First-principles data

WC run on CoAu2Pd [P4/mmm] (remark: doubtful: it includes the strain energy of another functional's geometry) finished: formation energy from the elements = 0.10 eV/atom
PBEsol+DMFT run on hexagonal niobium diboride, +3.6% biaxial strain in the (10-10) plane, other dimensions held finished: largest lasting magnetic moment of any d shell in the paramagnetic regime = 0.095 μ_B, maximum instantaneous local moment of a d shell = 1.683 μ_B, quasiparticle mass enhancement = 1.077
PBEsol run on B2 CoAl [Pm-3m] finished: formation energy from the elements = -0.63 eV/atom [lab value: formation enthalpy = -110 kJ/mol (thermochemical measurement)]
HSE06 run on Al₅InP₂As₄ [P3m1, no. 156], -1.5% biaxial strain in the (0001) plane, other dimensions held finished: mean NN distance = 2.410 Å, shortest Al nearest-neighbour distance = 2.360 Å, longest Al–X distance (X = first-shell neighbor) = 2.441 Å
r²SCAN+SOC run on CoAg₄ [Ibam, no. 72] (remark: doubtful: the run may have ended in a false, metastable or unconverged electronic or spin state) finished: magnetization M = 0.35 μB/atom
r2SCAN run on Cs2PdHgBr6 [I4/mmm] finished: formation energy from the elements = -1.28 eV/atom
BEEF-vdW run on Co6PtGe4 [P3m1] finished: density of states N(E) averaged over approximately EF ± 0.4 eV = 1.024 states/eV per atom, degree of spin polarisation around EF = -38.55 %, highest spin moment of any atom = 1.406 μ_B
PBEsol run on TaW2Co [Fm-3m] (remark: not the ground state) finished: magnetization M = 0.37 μB/atom
HSE03 run on Au₃W [Pmmn, no. 59] finished: calculated band gap = 0.00 eV
DD-RSH-CAM run on C₁₀H₁₀F₆ClN₂P [C2/m, no. 12], +4.5% shear strain between [100] and [010] (remark: doubtful: the differences between the cells may be largely numerical noise or rounding) finished: calculated band gap = 7.62 eV
r2SCAN run on Ga₂PSb [P3m1, no. 156], P3m1 order with 12% unlike pairs finished: energy per atom referenced to the P3m1-ordered phase with 25% unlike pairs = -2.495 meV atom⁻¹
LDA run on RhMnHf₂ [P4/mmm, no. 123] (remark: without LO-TO splitting) finished: highest Γ-point phonon frequency = 242 1/cm
r²SCAN+D4 run on Cu₃Lu₃SeS₅ [P31m, no. 157], +3% shear strain between [1-100] and [11-20] (remark: doubtful) finished: average electron effective mass = 0.68 mₑ
PBEsol run on CuLu₂O₄ [I4/mmm, no. 139] finished: lowest optical phonon frequency at Γ (imaginary shown as negative) = 62.14 1/cm
PBEsol run on KCdBiBr6 [P312] finished: bulk modulus = 13 GPa
r2SCAN run on Hg2Cd3Se5 [R3m] finished: theoretical density = 6.441 g/cm³, mean NN distance = 2.665 Å, unit-cell parameter a = 4.358 Å, length of lattice vector c = 53.29 Å, mean Cd-site bond distance (CN = 4) = 2.662 Å